[DFT-PBEsol] cubic rhenium trioxide, +1% uniaxial strain parallel to [111]: average volume per atom = 13.2 Å3/atom; vs experimental value: unstrained ReO3 (Pm-3m): volume = 13.02 Å³/atom (diffraction)
[DFT-PBEsol] monoclinic Si10GeC (Cm): empirically predicted hardness HV = 9.396 GPa, polycrystalline longitudinal elastic wave velocity vl = 8.081 km/s, transverse acoustic velocity vT in polycrystalline form = 4.751 km/s, Debye characteristic temperature from elastic data = 594.4 K
[DFT-r2SCAN] orthorhombic TaNb2Hg6In3 (Cmmm): near-Fermi-level density of states (DOS, window half-width ≈ 0.4 eV) = 0.521 states/eV per atom
[DFT-HSE06] W2MoGeC4 (P3m1), -0.5% biaxial strain in the (11-20) plane: calculated band gap = 0.00 eV